DFT results

At the HSEsol level, B3 beryllium telluride (at 1.5 GPa) shows a calculated smallest valence-to-conduction band gap at the same k-point of 4.451 eV. When BeTe (F-43m) at ambient pressure is measured, the smallest direct gap is 4.1 eV (298 K).
According to GW (G0W0 from PBE), rock-salt SrS (Fm-3m) (-1% uniaxial strain along [001]) has a calculated smallest valence-to-conduction band gap at the same k-point of 4.364 eV. As measured, unstrained SrS (NaCl type, Fm-3m) has a smallest direct gap of 4.83 eV (single crystal, 2 K, direct gap at X point).
At the GW (G0W0 from PBE) level, hexagonal lanthanum oxide (P-3m1, #164) (+1.2% biaxial strain in the (0001) plane) shows a calculated smallest valence-to-conduction band gap at the same k-point of 5.471 eV. Measurements on La2O3 (C-form, Ia-3) find an optical gap of 5.6 eV (film, onset of strong absorption, UV absorption edge).
According to B3PW91, InAlP2 (P-4m2) (+2.4% biaxial strain in the (100) plane) has a calculated smallest valence-to-conduction band gap at the same k-point of 2.509 eV. Measurements on Al0.5In0.5P (alloy, F-43m) find a smallest direct gap of 2.69 eV (film, 5 K).
According to LDA+SOC, MgBeSe2 (P3m1, #156) has a calculated smallest valence-to-conduction band gap at the same k-point of 2.488 eV.
According to GW (G0W0 from PBEsol), O3-NaScO2 (R-3m, #166) (at 8 GPa) has a calculated smallest valence-to-conduction band gap at the same k-point of 7.275 eV.
At the GW (G0W0 from PBE) level, half-Heusler lithium zinc arsenide (at 16 GPa) shows a calculated smallest valence-to-conduction band gap at the same k-point of 2.526 eV. Experiment gives LiZnAs (F-43m) at ambient pressure a band gap of 1.51 eV (300 K, optical absorption edge).
At the PBEsol+D3(BJ) level, zinc silicon nitride (R3m, #160) (+3% biaxial strain in the (11-20) plane) shows a calculated smallest valence-to-conduction band gap at the same k-point of 0.372 eV.
According to HSE, Ga3P2Sb (P3m1, #156) has a calculated smallest valence-to-conduction band gap at the same k-point of 0.509 eV. As measured, Ga3P2Sb (alloy, F-43m) has a band gap of 1.7 eV (film, spectroscopic ellipsometry).
According to GFN1-xTB (tight binding), GeSi3 (P-4m2) (remark: doubtful: the gap is so narrow that the bands may be crossed or inverted) has a calculated smallest valence-to-conduction band gap at the same k-point of 0.388 eV.
At the GW (G0W0 from PBE) level, antifluorite rubidium sulfide (Fm-3m, #225) shows a calculated smallest valence-to-conduction band gap at the same k-point of 4.086 eV.
According to HSE06@PBE, Ca2ZnN2 (I4/mmm, #139) (+1.6% biaxial strain in the (001) plane) has a calculated smallest valence-to-conduction band gap at the same k-point of 2.070 eV. In experiments on unstrained Ca2ZnN2 (crystalline Ca2ZnN2, I4/mmm), the smallest direct gap is 1.9 eV (powder).
According to HSE03, GaAlBAs3 (P3m1) (+3% biaxial strain in the (11-20) plane, other dimensions held) has a calculated smallest valence-to-conduction band gap at the same k-point of 0.484 eV.
At the GGA-PBEsol level, InAl2PAs2 (P3m1, #156) shows a calculated smallest valence-to-conduction band gap at the same k-point of 0.908 eV.
According to PBE0@PBE, zinc-blende silicon carbide has a calculated smallest valence-to-conduction band gap at the same k-point of 6.418 eV. Experimentally, it has a smallest direct gap of 6.0 eV (cubic, 300 K).
According to HSE06@PBE, NaNCO (R3m, #160) has a calculated smallest valence-to-conduction band gap at the same k-point of 6.132 eV.